DFT results

InCoRuSc (space group F-43m) / r2SCAN / lowest optical phonon at the zone centre (negative if imaginary) 158.4 cm⁻¹
Ga<sub>3</sub>InSbAs<sub>3</sub> (space group Amm2) / r2SCAN (remark: doubtful: the gap is so narrow that the bands may be inverted) / hole mass (harmonic mean over directions) 0.063 m_e
ordered Zr<sub>3</sub>In<sub>0.5</sub>Al<sub>0.5</sub> (space group Pm-3) / mBEEF / energy of formation -0.29 eV per atom
Ta2MnVPt4 (space group Cmmm) / rev-vdW-DF2 (remark: doubtful: it includes the strain energy of another functional's geometry) / energy of formation -0.58 eV per atom
AlIn<sub>2</sub>BN<sub>4</sub> (space group I-4), +2% uniaxial strain along [110] / PBEsol on HSE06 bands + spin-orbit coupling / electron mobility at 300 K (mean over directions) 567.7 cm²/(V s) / electron mobility at 300 K (along the stress) 644.0 cm²/(V s) / electron mobility at 300 K (across the stress, on average) 529.5 cm²/(V s) / hole mobility at 300 K (mean over directions) 43.01 cm²/(V s) / hole mobility at 300 K (along the stress) 48.26 cm²/(V s) / hole mobility at 300 K (across the stress, on average) 40.39 cm²/(V s)
GaAlZn<sub>3</sub>CdNa<sub>2</sub>S<sub>8</sub> (space group P1) / TM (remark: doubtful: it includes the strain energy of another functional's geometry) / energy of formation -0.91 eV per atom
Heusler SnPd<sub>2</sub>Hf / RPA@r2SCAN / energy of formation -0.77 eV per atom
SrGeSeO<sub>6</sub> (space group P312), on the lattice of SrGeTeO6 / PBEsol (remark: without LO-TO splitting) / top optical phonon 676 cm⁻¹
AlZn<sub>3</sub>Pd<sub>4</sub> (space group I4/mmm) / PBEsol (remark: without LO-TO splitting) / top optical phonon 283 cm⁻¹
ordered In<sub>0.5</sub>Al<sub>0.5</sub>P (space group C2/m) / PBEsol / volume 18.1 Å³ per atom
Pb<sub>2</sub>SnSe<sub>3</sub> (space group P-3m1) / vdW-DF-C09 / energy of formation -0.58 eV per atom
Ru2PtNi (space group Pmm2) / HSE06 / calculated band gap 0.00 eV
AgMgCa (space group I4mm) / HSE06 / bulk modulus 36 GPa
GaCu<sub>2</sub>BS<sub>4</sub> (space group I-4), +1.5% uniaxial strain along [100] / rev-vdW-DF2 / energy relative to the unstrained cell 0.909 meV/atom / uniaxial stress, positive in tension 1.220 GPa
KNaSn2Bi2 (space group P4mm) / PET-MAD-S 1.6 (machine-learned potential) / lowest optical phonon at the zone centre (negative if imaginary) 32.42 cm⁻¹
GaV<sub>6</sub>Ti (space group Amm2) / PBEsol / energy of formation -0.10 eV per atom
Bi<sub>2</sub>OS<sub>2</sub> (space group Ibam), +1.5% shear strain between [100] and [001] / HISS+SOC / calculated smallest direct gap 2.016 eV [observed: Bi2OS2 (P4/nmm): optical gap = 0.99 eV (from a Tauc plot that assumes a direct transition, at an unstated temperature, by diffuse reflectance, on a powder)]
InScTe<sub>2</sub> (space group Cm) / PBEsol / density of states within about 0.4 eV of the Fermi level 0.246 states/eV per atom
W<sub>2</sub>VTa (space group P2/m) / r2SCAN / electron-phonon coupling constant λ 0.453 / electrons' mean free path at 300 K 8.059 nm
Al<sub>2</sub>V<sub>6</sub>NbTa<sub>3</sub> (space group R3m) / PBEsol / volume 14.8 Å³ per atom
BaSrLaTaO6 (space group R3) / r2SCAN / density 6.757 g/cm³ / mean distance to the nearest neighbour 2.158 Å / lattice constant a 6.115 Å / lattice constant c 14.59 Å / mean distance from Ba to its 3 nearest neighbours 2.652 Å / mean distance from Sr to its 3 nearest neighbours 2.559 Å
MnNiCu2 (space group I4/mmm) / SevenNet-0 (machine-learned potential) / energy of formation 0.02 eV per atom
CuKS (space group Pnma) / HSE06 / energy of formation -0.89 eV per atom
B8 BaO / HSE06 / calculated band gap 3.83 eV [observed: BaO (rocksalt, Fm-3m): band gap = 4.0 eV]